- Ba3ThSe7 [#44], r2SCAN+rVV10 optimized structure: DD-r²SCANH with spin-orbit coupling calculated min. direct gap 2.12 eV
- ThOSe [P4/nmm]: HSE06, corrected for spin-orbit coupling calculated min. direct gap 1.29 eV; vs experiment: band gap = 1.65 eV (single crystal, single-crystal optical absorption)
- rock-salt ytterbium monosulfide, HSE06-optimized structure: HSE06 with spin-orbit coupling calculated min. direct gap 0.63 eV
- Hg3AsS4Cl [#186], geometry: r2SCAN: PBE0 calculated min. direct gap 3.41 eV